Simulation summary

formula	space group	theory	volume [Å³ per atom]	measured
Hg₂WO₄	C2/c, monoclinic	r2SCAN	21.0	-
TaOs	Pm-3m	r2SCAN	15.9	-
AgHgGaTe3	Cm	HSE06+D3	30.7	-
MgGaGeN₃	Cc, monoclinic	HSE06	11.6	-
Cs2KYCl6	Fm-3m	r2SCAN+rVV10	33.9	-
Ti3Ni16Ru4P6	I4mm	r2SCAN	11.8	-
LaPd₃B	Pm3̄m, cubic	r2SCAN	16.9	volume = 15.13 Å³/atom (diffraction)
ThTiO4	P21/c	r2SCAN	12.6	-
parkerite-type Pd₃Bi₂Se₂	-	r2SCAN+rVV10	21.8	-
double perovskite Sr₂LuNbO₆	-	r2SCAN	13.8	-
BeWO₄	F4̄3m, cubic	r2SCAN	19.9	-
YNbCo4B4	P4/mmm	r2SCAN	10.6	-
Rh₂IrSn	I4/mmm, tetragonal	r2SCAN	15.2	-
Li₂BaBi₂	P4/nmm, tetragonal	r2SCAN	28.4	-
AgSb₂S₃Br	P2₁/m, monoclinic	r2SCAN	26.5	-
MgPd₆GaB	F4̄3m, cubic	r2SCAN	14.3	-